First-principles data

| crystal | symmetry | measured | theory | result |
|---|---|---|---|---|
| WReS3Te | P21/m | - | r2SCAN+rVV10 | ρ_calc 8.235 g/cc; mean distance to the closest neighbouring atom 2.435 Å; lattice constant a 5.678 Å; lattice parameter b 3.200 Å; unit-cell parameter c 13.18 Å; lattice parameter β (conventional cell) 91.33 degrees |
| K2LiAs | P63/mmc | - | PBEsol | ρ_calc 2.307 g/cc; mean distance to the closest neighbouring atom 3.090 Å; lattice constant a 4.929 Å; unit-cell parameter c 10.95 Å; mean Li-site bond distance (CN = 3) 2.846 Å |
| silver(I) bromide | Fm-3m | density 6473 kg/m³ (cubic, 293 K), a = 5.755 Å (rock salt, 298 K) | LDA | ρ_calc 7.151 g/cc; mean distance to the closest neighbouring atom 2.794 Å; lattice constant a 5.587 Å; mean Br-site bond distance (CN = 6) 2.794 Å |
| Pd5PtGeSi2 | Amm2 | - | PBE | ρ_calc 10.54 g/cc; mean distance to the closest neighbouring atom 2.483 Å; lattice constant a 3.619 Å; unit-cell parameter c 6.637 Å; mean Pt-site bond distance (CN = 12) 2.822 Å |
| KYPb2O6 | I-42m | - | PBEsol | ρ_calc 7.479 g/cc; mean distance to the closest neighbouring atom 2.237 Å; lattice constant a 5.742 Å; unit-cell parameter c 8.597 Å; mean Pb-site bond distance (CN = 6) 2.158 Å |
| MnFeSb | P-62m | - | r2SCAN | ρ_calc 7.866 g/cc; mean distance to the closest neighbouring atom 2.625 Å; lattice constant a 7.049 Å; unit-cell parameter c 3.423 Å; mean Sb-site bond distance (CN = 9) 2.685 Å |
| Ni2Cu3Al3 | P-6m2 | - | PBE | ρ_calc 6.062 g/cc; mean distance to the closest neighbouring atom 2.399 Å; lattice constant a 4.045 Å; unit-cell parameter c 7.519 Å; mean Ni-site bond distance (CN = 11) 2.542 Å |
| indium(II) sulfide | P63mc | InS (Pnnm): density 5.18 g/cm³ | r2SCAN | ρ_calc 4.415 g/cc; mean distance to the closest neighbouring atom 2.639 Å; lattice constant a 3.940 Å; unit-cell parameter c 8.219 Å; min. NN distance for In 2.639 Å |
| cubic lanthanum titanium trioxide | Pm-3m | a = 3.92 Å (diffraction) | r2SCAN | ρ_calc 6.393 g/cc; mean distance to the closest neighbouring atom 2.131 Å; lattice constant a 3.936 Å; mean La-site bond distance (CN = 3) 2.783 Å |
| lithium bromide | F-43m | LiBr (Fm-3m): density 3464 kg/m³ (298 K) | PBEsol | ρ_calc 2.897 g/cc; mean distance to the closest neighbouring atom 2.529 Å; lattice constant a 5.839 Å; mean Li-site bond distance (CN = 4) 2.529 Å |
| Ru3Co5 | Pmm2 | - | PBE | ρ_calc 10.41 g/cc; mean distance to the closest neighbouring atom 2.505 Å; lattice constant a 2.614 Å; lattice parameter b 4.111 Å; unit-cell parameter c 8.874 Å; mean Ru-site bond distance (CN = 8) 2.564 Å |
| Cd2HgZn3S6 | P3m1 | - | PBEsol | ρ_calc 5.109 g/cc; mean distance to the closest neighbouring atom 2.397 Å; lattice constant a 3.943 Å; unit-cell parameter c 19.65 Å; mean S-site bond distance (CN = 4) 2.432 Å |
| LaNi2Ge2 | I4/mmm | a = 4.187, c = 9.918 Å (CeAl2Ga2 type) | PBEsol | ρ_calc 7.900 g/cc; mean distance to the closest neighbouring atom 2.533 Å; lattice constant a 4.157 Å; unit-cell parameter c 9.769 Å; mean La-site bond distance (CN = 16) 3.213 Å |
| corundum-type indium sesquioxide | - | density 7.311 g/cm³ (hexagonal), a = 5.487, c = 14.51 Å (α, corundum) | r2SCAN | ρ_calc 7.189 g/cc; mean distance to the closest neighbouring atom 2.134 Å; lattice constant a 5.518 Å; unit-cell parameter c 14.59 Å; min. NN distance for In 2.134 Å |
| ZrSi3O8 | C2 | - | PBEsol | ρ_calc 2.334 g/cc; mean distance to the closest neighbouring atom 1.649 Å; lattice constant a 7.497 Å; lattice parameter b 7.619 Å; unit-cell parameter c 7.559 Å; lattice parameter β (conventional cell) 90.03 degrees |
| SbNbTe4 | Cmmm | - | LDA | ρ_calc 6.319 g/cc; mean distance to the closest neighbouring atom 2.771 Å; lattice constant a 9.857 Å; lattice parameter b 9.862 Å; unit-cell parameter c 3.920 Å; mean Te-site bond distance (CN = 3) 2.853 Å |
| ordered Na0.5Li0.5Te | P63/mmc | - | r2SCAN | ρ_calc 4.122 g/cc; mean distance to the closest neighbouring atom 2.997 Å; lattice constant a 4.832 Å; unit-cell parameter c 11.36 Å; avg. 1NN shell distance (Te site) 2.863 Å |
| Ni5Co4Pd | P4/m | - | PBEsol | ρ_calc 9.619 g/cc; mean distance to the closest neighbouring atom 2.405 Å; lattice constant a 6.573 Å; unit-cell parameter c 2.539 Å; avg. 1NN shell distance (Ni site) 2.589 Å |
| ordered Zr0.5Ti0.5Si | Cmmm | - | LDA | ρ_calc 5.212 g/cc; mean distance to the closest neighbouring atom 2.613 Å; lattice constant a 3.711 Å; lattice parameter b 4.419 Å; unit-cell parameter c 7.587 Å; mean Zr-site bond distance (CN = 12) 2.871 Å |
| Pt2AgZn | P4/mmm | - | PBE | ρ_calc 15.01 g/cc; mean distance to the closest neighbouring atom 2.711 Å; lattice constant a 2.862 Å; unit-cell parameter c 7.611 Å; mean Ag-site bond distance (CN = 12) 2.887 Å |
| hcp elemental iron | - | Fe (α, bcc, Im-3m): density 7.87 g/cm³ (298 K) | PBEsol | ρ_calc 9.472 g/cc; mean distance to the closest neighbouring atom 2.376 Å; lattice constant a 2.428 Å; unit-cell parameter c 3.836 Å; mean Fe-site bond distance (CN = 12) 2.402 Å |
| PbGeSi10 | Cm | - | r2SCAN | ρ_calc 3.591 g/cc; mean distance to the closest neighbouring atom 2.377 Å; lattice constant a 14.62 Å; lattice parameter b 3.916 Å; unit-cell parameter c 9.427 Å; lattice parameter β (conventional cell) 106.1 degrees |
| nickel monogermanide | Pm-3m | - | PBEsol | ρ_calc 8.669 g/cc; mean distance to the closest neighbouring atom 2.537 Å; lattice constant a 2.930 Å; mean Ge-site bond distance (CN = 8) 2.537 Å |
| TiMo2TaSe8 | Pmm2 | - | r2SCAN+rVV10 | ρ_calc 6.810 g/cc; mean distance to the closest neighbouring atom 2.542 Å; lattice constant a 3.376 Å; lattice parameter b 12.91 Å; unit-cell parameter c 5.890 Å; mean Se-site bond distance (CN = 3) 2.554 Å |
| PbSb2S2Te2 | R3m | - | rev-vdW-DF2 | ρ_calc 6.504 g/cc; mean distance to the closest neighbouring atom 2.909 Å; lattice constant a 4.217 Å; unit-cell parameter c 38.30 Å; mean Pb-site bond distance (CN = 6) 3.081 Å |
| LiHg3Ga3Bi | P4mm | - | PBEsol | ρ_calc 9.967 g/cc; mean distance to the closest neighbouring atom 2.882 Å; lattice constant a 4.169 Å; unit-cell parameter c 9.845 Å; mean Hg-site bond distance (CN = 13) 3.340 Å |
| Li2InScO4 | P-3m1 | - | PBEsol | ρ_calc 3.813 g/cc; mean distance to the closest neighbouring atom 1.868 Å; lattice constant a 3.233 Å; unit-cell parameter c 11.43 Å; mean Li-site bond distance (CN = 2) 1.771 Å |
| CdGeO2Br2 | Pmm2 | - | PBE+D3(BJ) | ρ_calc 5.459 g/cc; mean distance to the closest neighbouring atom 2.198 Å; lattice constant a 3.430 Å; lattice parameter b 3.698 Å; unit-cell parameter c 9.037 Å; mean Br-site bond distance (CN = 2) 2.588 Å |
| Co2MnTi | Fm-3m | - | PBEsol | ρ_calc 7.713 g/cc; mean distance to the closest neighbouring atom 2.489 Å; lattice constant a 5.749 Å; mean Ti-site bond distance (CN = 8) 2.489 Å |
| ZrWVC3 | P3m1 | - | PBEsol | ρ_calc 9.550 g/cc; mean distance to the closest neighbouring atom 2.161 Å; lattice constant a 3.104 Å; unit-cell parameter c 7.545 Å; mean V-site bond distance (CN = 6) 2.122 Å |
| Pd3Ni5Ge2Si2 | P3m1 | - | PBEsol | ρ_calc 9.057 g/cc; mean distance to the closest neighbouring atom 2.392 Å; lattice constant a 3.976 Å; unit-cell parameter c 10.90 Å; avg. 1NN shell distance (Pd site) 2.653 Å |
| Na2ZnSe2 | Ibam | a = 6.628 Å (300 K, powder XRD, on the paper's own axes) | PBE | ρ_calc 3.648 g/cc; mean distance to the closest neighbouring atom 2.677 Å; lattice constant a 6.702 Å; lattice parameter b 11.75 Å; unit-cell parameter c 6.226 Å; mean Se-site bond distance (CN = 2) 2.509 Å |